Simulation summary

Calculations on WTiV2O8 [Cm] with r²SCAN yield a V/N of 12.2 Å³/atom.
With r²SCAN, we obtain for Ti4CoAl3 [Cm] (biaxially strained by +1% in the (001) plane) a cell length a of 10.63 Å, a length of lattice vector b of 3.053 Å, a length of lattice vector c of 9.083 Å, a crystal density of 4.439 g/cm³, an avg. NN distance r_NN of 2.620 Å and a shortest Al nearest-neighbour distance of 2.562 Å.
With HSE06, we obtain for LiHfCoGe [F-43m] (constrained to the LiHfIrGe lattice) an incompressibility of 84 GPa.
With LDA+U, we obtain for Fe7Pb7F34 [C2/m] (remark: not the ground state) a net magnetization of 0.71 μB/atom.
Calculations on MoRu3Ni2 [Amm2] (+2% [100] uniaxial strain, lateral dimensions fixed) with PBEsol yield a near-Fermi-level density of states (DOS, window half-width ≈ 0.2 eV) of 1.065 states/eV per atom, an elastic strain energy of 7.995 meV/atom and a σ (uniaxial, tension positive) of 10.07 GPa.
Calculations on Ga2Au2Sn [P3m1] with r²SCAN yield a formation energy of -0.02 eV/atom.
Calculations on Mo3Se2S2 [C2/m] (on the lattice of Bi3Se2S2) with PBEsol yield a near-Fermi-level density of states (DOS, window half-width ≈ 0.2 eV) of 0.494 states/eV per atom, a degree of spin polarisation around E_F of 59.47 % and a largest local spin magnetic moment μ_spin of 3.421 μ_B.
Calculations on Ru6CoNi3 [P4mm] (biaxially strained by -1.2% in the (001) plane) with PBEsol yield a cell length a of 2.567 Å, a length of lattice vector c of 18.33 Å, a crystal density of 11.57 g/cm³, an avg. NN distance r_NN of 2.555 Å, a shortest Ni nearest-neighbour distance of 2.559 Å and a longest Ni–neighbour distance in the first coordination sphere of 2.581 Å.
Calculations on TaMo2N3 [R32] with PBEsol yield a near-Fermi-level density of states (DOS, window half-width ≈ 0.2 eV) of 0.501 states/eV per atom, an arithmetic mean of the Voigt and Reuss shear moduli of 201.2 GPa, a Young's modulus (Voigt–Reuss–Hill average) of 511.1 GPa, a C11 of 639.0 GPa, a C12 of 193.9 GPa and a C13 of 227.1 GPa.
With r²SCAN, we obtain for RhCuZn4 [C2/m] a V/N of 13.2 Å³/atom.
With r²SCAN, we obtain for OsNi6Cu [P4/mmm] a near-Fermi-level density of states (DOS, window half-width ≈ 0.2 eV) of 1.164 states/eV per atom, an arithmetic mean of the Voigt and Reuss shear moduli of 105.3 GPa, a Young's modulus (Voigt–Reuss–Hill average) of 275.8 GPa, a C11 of 329.8 GPa, a C12 of 202.6 GPa and a C13 of 197.7 GPa.
Calculations on CuAgPO3 [Pc] with r²SCAN yield a V/N of 14.9 Å³/atom.
Calculations on Ga3AlN4 [P3m1] with r²SCAN yield a cell length a of 3.167 Å, a length of lattice vector c of 20.58 Å, a crystal density of 5.428 g/cm³, an avg. NN distance r_NN of 1.925 Å, a shortest Al nearest-neighbour distance of 1.890 Å and a longest Al–neighbour distance in the first coordination sphere of 1.915 Å.
With PBEsol, we obtain for CuAgSbO3 [Pc] (constrained to the CuAgBiO3 lattice) (remark: doubtful) a direction-averaged hole mass m_h (harmonic mean) of 1.837 m_e.
With PBEsol, we obtain for ZrTa3C4 [C2/m] (-1.6% [100] uniaxial strain) a V/N of 11.3 Å³/atom.
With r²SCAN, we obtain for Cu6BiSbSe8 [Amm2] (+1.2% biaxial strain in the (001) plane) an elastic strain energy of 1.029 meV/atom and a ⟨σ_∥⟩ (tension positive) of 0.580 GPa.
Calculations on SrCuTeO6 [P-31c] (biaxially strained by +2.4% in the (0001) plane) with PBEsol yield a near-Fermi-level density of states (DOS, window half-width ≈ 0.4 eV) of 0.512 states/eV per atom, an elastic strain energy of 10.11 meV/atom and a ⟨σ_∥⟩ (tension positive) of 5.095 GPa.
Calculations on B2PAs [P3m1] (biaxially strained by -1.2% in the (0001) plane) with PBEsol yield a (0001) out-of-plane strain of 0.175 %.
With PBEsol, we obtain for KLiSn4I10 [I422] a V/N of 34.9 Å³/atom.
With r²SCAN, we obtain for Sc6ZnS2 [P-62m] (P-62m ordered phase, 67% dissimilar pairs) a near-Fermi-level density of states (DOS, window half-width ≈ 0.4 eV) of 0.931 states/eV per atom and an energy per atom referenced to the P-62m-ordered phase with 0% unlike pairs of -26.47 meV/atom.
Calculations on Zn3InBiSe6 [R3] with SevenNet-0 (machine-learned potential) yield a lowest zone-centre optic mode frequency (negative when imaginary) of 43.52 cm⁻¹.
With SOGGA11, we obtain for MoSe2 [P-6m2] (at 4 GPa) a direction-averaged hole mass m_h (harmonic mean) of 1.021 m_e. In the lab, MoSe2 (P63/mmc) shows a hole mass of 0.6 m_e (monolayer, 80 K, micro-ARPES).
With MS-PBEl, we obtain for MgVO2 [C2/m] a CBM effective mass of 0.39 m_e.
With r²SCAN, we obtain for Sr5Se2S2Te [Immm] a formation energy of -2.31 eV/atom.
Calculations on Cs4Li2PBi [Amm2] with PBEsol yield a calculated band-gap energy of 0.79 eV.
With HSE06+D3(BJ), we obtain for Zr2GeAsTe2 [P-4m2] (remark: doubtful: it includes the strain energy of another functional's geometry) a formation energy of -1.06 eV/atom.
With r²SCAN, we obtain for Nb2Ir2GaBi [I-42d] (constrained to the Nb2Co2GaBi lattice) a C33 of 425.9 GPa, a C44 of 93.57 GPa, a Voigt-Reuss-Hill Poisson ratio ν_VRH of 0.378, a speed of sound (longitudinal, polycrystalline) of 5.634 km/s, a speed of sound (shear waves, polycrystal) of 2.492 km/s and an elastic Debye temperature θ_D of 326.1 K.
Calculations on TaNb3As2P2 [Cm] with PET-OMat-S+D3(BJ) (machine-learned potential) yield a formation energy of -0.86 eV/atom.
Calculations on SiGeS4 [I-4] (biaxially strained by -1% in the (100) plane) with MS1 yield a calculated band-gap energy of 3.06 eV.
Calculations on MnRu4Pb3 [I4/mmm] with HSE06 yield a formation energy of 0.22 eV/atom.
Calculations on Mg2RhAl [P63/mmc] with PBEsol yield a lowest zone-centre optic mode frequency (negative when imaginary) of 92.52 cm⁻¹.
Calculations on Mo3Al2 [P4/mbm] (at 10 GPa) with LDA yield a near-Fermi-level density of states (DOS, window half-width ≈ 0.2 eV) of 0.796 states/eV per atom.